First-principles data

1. Ta2AlC MAX phase [P63/mmc]: AM05 density of states within about 0.2 eV of the Fermi level 0.336 states/eV per atom
2. Ga2C [P63/mmc]: HSE12+SOC (remark: doubtful) calculated smallest direct gap 2.488 eV
3. K₂RbCsOI₂ [I4mm]: LDA (remark: without LO-TO splitting) highest zone-center phonon 284 cm-1
4. Sn₂HgMgAs₃P [P1]: SCAN (remark: doubtful: it includes the strain energy of another functional's geometry) formation energy -0.18 eV/atom
5. CdAs₂ (cadmium diarsenide) [I4₁22]: PET-OMat-S (machine-learned potential) lowest optical phonon at the zone centre (negative if imaginary) 45.42 cm⁻¹
6. GaY₃ [P4/mmm]: LDA formation energy -0.31 eV/atom
7. La₂O₂Te (lanthanum oxytelluride) [I4/mmm]: r2SCAN lattice constant a 4.128 Å, lattice constant c 13.14 Å, density 6.486 g/cm³, mean distance to the nearest neighbour 2.626 Å, shortest distance from Te to its first shell of neighbours 3.591 Å, longest distance from Te to its first shell of neighbours 4.481 Å [measured: a = 4.123, c = 13.096 Å (X-ray diffraction)]
8. AlGaB₂As₄ [Amm2]: PBEsol lowest optical phonon at the zone centre (negative if imaginary) 73.56 cm⁻¹
9. CaAg₄Sb₂ [R3̄m]: PET-OMat-S (machine-learned potential) volume 22.7 Å³/atom
10. TaNb2V2Mo [Cmmm]: MACE-MPA-0 (machine-learned potential) volume 16.3 Å³/atom
11. Zn₃PdBa [I4mm]: r2SCAN formation energy -0.36 eV/atom
12. ZnS [P63mc], +1% uniaxial strain along [1-100]: r2SCAN energy relative to the unstrained cell 0.614 meV/atom, uniaxial stress, positive in tension 1.022 GPa
13. rocksalt calcium selenide [Fm3̄m], uniaxial [111] strain of +1.5%: PBEsol energy relative to the unstrained cell 1.214 meV/atom, uniaxial stress, positive in tension 1.062 GPa
14. In3BSbPAs2 [Cm]: HSE06 formation energy 0.01 eV/atom
15. FeSr₂O₂Cl₂ [I4/mmm]: SevenNet-l3i5 (machine-learned potential) bulk modulus 51 GPa
16. TiRu2RhAl2 [Cmmm], +2.4% uniaxial strain along [010]: PBEsol volume 13.6 Å³/atom